Simulation summary

Li₂Si₃S [R3m] by r2SCAN -> cell volume per atom 18 Å³ per atom
LaAuS [Cmce] by r2SCAN+rVV10 -> cell volume per atom 23 Å³ per atom
PrPtPb [F-43m] by r2SCAN -> cell volume per atom 27 Å³ per atom
rock-salt ScS [Fm-3m] by r2SCAN+rVV10 -> cell volume per atom 18 Å³ per atom; vs lab value: volume = 17.23 Å³/atom (diffraction)
Ti₂OSe₂ [I4/mmm] by HSE06+D3 -> cell volume per atom 18 Å³ per atom
HfNi₃H [Pm-3m] by r2SCAN -> cell volume per atom 11 Å³ per atom
TiO₂ [P4₂/nmc] by r2SCAN -> cell volume per atom 15 Å³ per atom; vs lab value: TiO2 (P42/mnm): volume = 10.40 Å³/atom (diffraction)
Y₂Pt₂Te₅ [C2/m] by r2SCAN+rVV10 -> cell volume per atom 29 Å³ per atom